Calculated properties

compound  symmetry  system  experiment  functional  remark  computed E_g^dir [eV]
GeBi2Sb2Te7  P-3m1  ε_biax = -2.4% in the (0001) plane  -  HSE06@PBE  -  0.577
In4Se3S  -  sheet  -  HSE06@PBE  -  2.193
Ga2Al2SbAs3  R3m  ε_biax = +1.5% in the (11-20) plane  -  DFT (LDA)  doubtful: the gap is so narrow that the bands may be crossed or inverted  0.070
WMoSe3Te  P3m1  -  -  hybrid DFT (HSE06)  -  1.881
SnGeO2  P4/nmm  +3% axial strain in the [110] direction  -  GLLB-SC  -  2.953
high quartz (silica)  -  ε_biax = -2% in the (10-10) plane  unstrained SiO2 (P42/mnm): optical gap 8.75 eV (single crystal, 290 K, optical absorption threshold)  rVV10  -  5.572
trigonal tellurium  P3_121  +3% axial strain in the [1-100] direction  unstrained Te (P3221): band gap 0.33 eV  r2SCAN+D3(BJ)  -  0.428
Na3ScI6  Fm-3m  -  -  DFT-PBEsol  -  2.059